{"formula": "Sc3Ru2In3", "sg": "P31m", "xc": "r2SCAN meta-GGA", "a-axis length [Å]": 7.415, "c lattice constant [Å]": 3.314}
{"formula": "Cu2SiS3", "sg": "Cm", "case": "substitutional arsenic on the sulfur site (As_S) (next to 3 Cu and 1 Si), site fraction 1/18", "lab value": "undoped Cu2SiS3 (phase not stated): band gap = 2.56 eV", "xc": "HSE06 hybrid DFT", "calculated largest energy gap near the Fermi level [eV]": 1.736, "calculated gap between the highest occupied and lowest unoccupied levels [eV]": 0.000}
{"formula": "MgLaPd2", "sg": "R-3m", "case": "neutral palladium-site vacancy (V_Pd), vs. pure elements, 64 atoms/cell", "xc": "N12", "remark": "doubtful: it includes the strain energy of another functional's geometry", "E_f [eV]": 1.66}
{"formula": "Sr6Ga5N", "sg": "R-3c", "case": "neutral Ga vacancy (3-fold site), 24-atom cell, from the pure elements", "xc": "HSE06 hybrid DFT", "remark": "doubtful: it includes the strain energy of another functional's geometry", "E_f [eV]": 1.49}
{"formula": "In2AlNAs2(100) slab", "sg": "I-4m2", "case": "t_film = 5.9 Å", "xc": "HSE06 hybrid DFT", "E_vac − E_CBM [eV]": 4.37}
{"formula": "TiNbWRu", "sg": "Pmmm", "case": "neutral tungsten on the niobium site (W_Nb), vs. pure elements, 32 atoms/cell", "xc": "PET-OMAD-S (machine-learned potential)", "E_f [eV]": 0.22}
{"formula": "MnRhSb(110) slab", "sg": "F-43m", "case": "t_film = 6.4 Å", "xc": "r2SCAN meta-GGA", "surface formation energy [J/m^2]": 1.24}
{"formula": "TiCl3", "sg": "C2/c", "xc": "rVV10", "N(E) within ~0.4 eV of EF [states/eV per atom]": 0.544, "maximum local spin moment [μ_B]": 0.804}
{"formula": "W2Co3", "sg": "Fdd2", "xc": "r2SCAN meta-GGA", "cell volume per atom [Å³/atom]": 12.3}
{"formula": "Zr3AlC2 MAX phase", "sg": "P63/mmc", "case": "Si substituting for C, 1 in 16", "xc": "MS-PBEl", "N(E) within ~0.4 eV of EF [states/eV per atom]": 0.286}
{"formula": "Pb4CdS5(110) slab", "sg": "I4", "case": "t_film = 12.9 Å", "xc": "HISS", "E_vac − E_CBM [eV]": 2.88}
{"formula": "ZrSnSe4", "case": "substitutional gallium on the tin site (Ga_Sn) in a sheet, 25% Ga-doped", "xc": "optB86b-vdW", "N(E) within ~0.4 eV of EF [states/eV per atom]": 0.389}
{"formula": "Ni17Si", "sg": "Amm2", "case": "near configuration", "xc": "r2SCAN meta-GGA", "remark": "doubtful: it includes the strain energy of another functional's geometry", "pairwise interaction energy ΔE_int (positive = repulsive) [eV]": 0.173}
{"formula": "AgPbAsS3", "sg": "P21/c", "lab value": "volume = 22.90 Å³/atom (diffraction)", "xc": "r2SCAN meta-GGA", "cell volume per atom [Å³/atom]": 23.7}
{"formula": "Sn3Ge3Si4", "sg": "Cm", "case": "Al substituting for Ge (next to 1 Ge, 1 Si and 2 Sn), 1 in 9", "xc": "r2SCAN meta-GGA", "a-axis length [Å]": 13.78, "unit-cell edge length b [Å]": 4.082, "c lattice constant [Å]": 10.16, "mean distance between the dopant and its 4 nearest neighbours [Å]": 2.544, "ΔV_atom/V_atom [%]": 0.224}
{"formula": "FeCoPt", "sg": "I4mm", "xc": "HSE12s", "N(E) within ~0.2 eV of EF [states/eV per atom]": 0.289, "spin polarization near the Fermi level [%]": -32.26, "maximum local spin moment [μ_B]": 3.566}
{"formula": "AgTl2AsSe4", "sg": "P1", "case": "neutral arsenic on the selenium site (As_Se) (site 3 of 4), supercell of 32 atoms", "xc": "HSE12s", "calculated largest energy gap near the Fermi level [eV]": 0.789, "calculated gap between the highest occupied and lowest unoccupied levels [eV]": 0.400, "total spin moment ms of the cell [μ_B]": 1, "maximum local spin moment [μ_B]": 0.242}
{"formula": "Mg2Sc2MnS6", "sg": "C2/m", "xc": "optPBE-vdW", "magnetic moment [Bohr magnetons per atom]": 0.45}
{"formula": "NbFeIrAl", "sg": "F-43m", "xc": "PET-OMat-S (machine-learned potential)", "modulus of rigidity (Hill average) [GPa]": 38.35, "Hill-averaged Young's modulus [GPa]": 108.7, "single-crystal elastic constant C11 [GPa]": 229.0, "single-crystal elastic constant C12 [GPa]": 213.3, "single-crystal elastic constant C44 [GPa]": 93.46, "polycrystalline Poisson's ratio ν (Hill average)": 0.417}
{"formula": "Rb2HgGeSe4(001) slab", "sg": "I-42m", "case": "t_film = 13.8 Å", "xc": "r2SCAN meta-GGA", "calculated bandgap [eV]": 0.00}
{"formula": "Nb4RhPt3(110) slab", "sg": "P4/mmm", "case": "t_film = 3.9 Å", "xc": "HSE06 hybrid DFT", "calculated bandgap [eV]": 0.00}
{"formula": "CaCu4Zn2", "sg": "I4/mmm", "xc": "GGA-PBEsol", "cell volume per atom [Å³/atom]": 14.3}
{"formula": "YAgPd6O8", "sg": "Pm-3", "case": "neutral O interstitial, 32-atom cell, from the pure elements", "xc": "r2SCAN+rVV10", "E_f [eV]": 2.52}
{"formula": "La2Fe3(10-10) slab", "sg": "P-3m1", "case": "t_film = 7.0 Å", "xc": "HISS", "remark": "doubtful: it includes the strain energy of another functional's geometry", "surface formation energy [J/m^2]": 1.09}
{"formula": "MgIrP", "sg": "Pnma", "case": "substitutional zinc on the magnesium site (Zn_Mg), site fraction 1/8", "xc": "HSE06 hybrid DFT", "substitutional energy [eV]": 1.21}
{"formula": "Cd3PbS4", "sg": "Pm-3m", "xc": "SCAN+rVV10", "ΔHf [eV per atom]": -0.64}
{"formula": "Hf5ZrS3", "sg": "R3", "xc": "GGA-PBEsol", "cell volume per atom [Å³/atom]": 18.9}
{"formula": "SbAsS3", "sg": "Pnma", "case": "Br substituting for S (2-fold site), 1 in 24", "xc": "DFT-LDA", "remark": "doubtful: it includes the strain energy of another functional's geometry", "substitutional energy [eV]": 0.79}
{"formula": "LaPt4CuGa2", "sg": "R-3m", "xc": "GGA-PBEsol", "N(E) within ~0.4 eV of EF [states/eV per atom]": 0.415}
{"formula": "InTaOBr4", "sg": "C2", "case": "two-dimensional crystal, thickness of 2 layers", "xc": "HSE06 hybrid DFT", "ionisation energy [eV]": 6.55}
{"formula": "FePd5", "case": "(010)-oriented film, thickness of about 11 Å, with substitution of the outermost Pd by Pt", "xc": "HSE06 hybrid DFT", "WF [eV]": 5.37}
{"formula": "YAlSi", "sg": "I41md", "case": "neutral yttrium-site vacancy (V_Y), supercell of 30 atoms", "xc": "r2SCAN+D3(BJ)", "N(E) within ~0.4 eV of EF [states/eV per atom]": 0.268}